[r²SCAN+rVV10] Mo2STe3 [Imm2], -1% biaxial strain in the (010) plane: maximum first-shell Te–neighbour separation r_max = 2.733 Å, out-of-plane strain ε⊥ for the (010) orientation = 0.552 %
[GGA-PBE] MnP-type FeAs [Pnma], -2.4% biaxial strain in the (010) plane: max. atomic spin moment ms = 1.016 μB, average in-plane stress (tensile positive) = -6.502 GPa; vs experimental value: unstrained FeAs (MnP type, Pnma): ordered moment = 0.5 μB (for Fe, double helix magnetic order)
[PBE+U] LiMn3F7 [C2/c]: formation enthalpy = -2.88 eV per atom
[PET-MAD-S 1.6 (machine-learned potential)] AlGaIn4N6 [P3m1] (remark: without LO-TO splitting): highest Γ-point phonon frequency = 775 cm-1
[PET-MAD-S 1.6 (machine-learned potential)] Al2AsSb [P4/mmm]: VRH shear modulus G = 34.21 GPa, Young's modulus (Voigt–Reuss–Hill average) = 88.97 GPa, elastic stiffness c11 = 118.7 GPa, elastic stiffness c12 = 67.93 GPa, elastic stiffness c13 = 36.07 GPa, elastic stiffness c33 = 150.3 GPa
[GGA-PBEsol] Nd2Ru3Fe3Si4 [P2/m]: ρ_calc = 8.104 g/cc, ⟨dNN⟩ = 2.460 Å, unit cell dimension a = 5.172 Å, lattice constant b = 7.240 Å, c = 5.351 Å, β (conventional cell) = 117.0 deg
[PET-OMat-S (machine-learned potential)] NiCr3Li4O8 [R-3m] (remark: not the ground state): cell volume per atom = 9.1 Å^3/atom
[GGA-PBE] In5NAs4 [Cm]: ρ_calc = 5.605 g/cc, ⟨dNN⟩ = 2.487 Å, unit cell dimension a = 13.97 Å, lattice constant b = 4.219 Å, c = 10.33 Å, β (conventional cell) = 120.2 deg
[r²SCAN] Ga3Al2Sb3Bi2 [R3m] (remark: doubtful: it includes the strain energy of another functional's geometry): formation enthalpy = -0.13 eV per atom
[PET-MAD-S 1.6 (machine-learned potential)] TiCs2F6 [P-3m1]: cell volume per atom = 18.2 Å^3/atom; vs experimental value: volume = 18.59 Å³/atom (295 K, diffraction)
[GGA-PBEsol] AlIn5P5As [P3m1], +0.8% axial strain in the [1-100] direction: unit cell dimension a = 4.153 Å, c = 20.23 Å, ρ_calc = 4.593 g/cc, ⟨dNN⟩ = 2.507 Å, d_min(In–first shell) = 2.538 Å, maximum first-shell In–neighbour separation r_max = 2.621 Å
[GGA-PBEsol] Pb2TiSnO6 [P4mm] (remark: without LO-TO splitting): highest Γ-point phonon frequency = 730 cm-1
[rSCAN] Te [Pm-3m], +1% (001) biaxial strain: electronic density of states near the Fermi level (within about 0.2 eV) = 0.552 states/eV per atom, mean Fermi speed = 15.74 10⁵ m/s, average in-plane stress (tensile positive) = 1.051 GPa
[r²SCAN] InCa3 [Fm-3m], +1.5% (111) biaxial strain: calculated energy band gap = 0.00 eV
[MACE-MPA-0 (machine-learned potential)] InAgTe2 [R3m]: elastic stiffness c44 = 4.63 GPa, Poisson's ratio (Voigt–Reuss–Hill average) = 0.402, vL (polycrystal) = 2.791 km s⁻¹, polycrystalline shear wave velocity = 1.130 km s⁻¹, ΘD (elastic) = 116.2 K; vs experimental value: InAgTe2 (I-42d): longitudinal speed of sound = 3.12 km/s (at room temperature, by ultrasonic pulse-echo, on a polycrystal), transverse speed of sound = 1.504 km/s (polycrystal, 295 K, ultrasonic pulse-echo), Debye temperature = 155.9 K (extrapolated to 0 K)
[r²SCAN] B11 AgZr [P4/nmm], -1.5% (100) biaxial strain (remark: without LO-TO splitting): highest Γ-point phonon frequency = 215 cm-1
[LDA] L10 FePd [P4/mmm], no spin: electronic density of states near the Fermi level (within about 0.4 eV) = 2.092 states/eV per atom, relative energy vs. the run started from ferromagnetic order = 520.8 meV per Fe atom
[GW (G₀W₀@PBE)] layered NbLiO2, +1% (0001) biaxial strain: calculated smallest direct gap = 2.304 eV
[PBE+D3(BJ)] SnCdO3 [Pnma]: energy difference ΔE with respect to the R32 phase = -25.86 meV per atom
[LDA] Ni2HfSi2 [I4/mmm]: calculated energy band gap = 0.00 eV
[rev-vdW-DF2] MoNbSe3S [P3m1], +3% (0001) biaxial strain: cell volume per atom = 21.8 Å^3/atom
[GGA-PBEsol] hexagonal TaB2: ΘD (elastic) = 658.6 K; vs experimental value: Debye temperature = 545 K
[HSE] InAlAsSb [P3m1]: calculated energy band gap = 0.47 eV
[GGA-PBEsol] Y5InN6 [C2/m]: average electron effective mass = 0.25 m0